Calculated properties

Q: What does r2SCAN give for SiSn [P-6m2, #187]?
A: The cell volume per atom is 27.1 A^3/atom.

As measured, unstrained CV2 (Pbcn) has a volume of 10.99 Å³/atom (diffraction).
Q: What does rVV10 give for CV2 [P-3m1, #164] (+1.2% uniaxial strain parallel to [11-20])?
A: The cell volume per atom is 11.0 A^3/atom.

Q: What does PBEsol give for BaPb2F6 [Immm, #71] (pressurized to 7.5 GPa)?
A: The cell volume per atom is 16.3 A^3/atom.

In experiments on BaO2 (I4/mmm), the volume is 16.33 Å³/atom (diffraction).
Q: What does sX-LDA give for BaO2 [Cmcm, #63]?
A: The cell volume per atom is 19.2 A^3/atom.

Task: estimate the PBEsol result for BaPbCu4O6 [C2/m].
Answer: cell volume per atom 14.1 A^3/atom

In the lab, TiSe (Pnma) shows a volume of 17.56 Å³/atom (diffraction).
Task: estimate the AM05 result for TiSe [Pnma, #62].
Answer: cell volume per atom 16.8 A^3/atom

Task: estimate the LDA result for SnMo2CGe2 [I-4m2, #119].
Answer: cell volume per atom 18.7 A^3/atom

Task: estimate the PBEsol result for Pd2CuSn4 [R-3m, #166] (pressurized to 3 GPa).
Answer: cell volume per atom 19.9 A^3/atom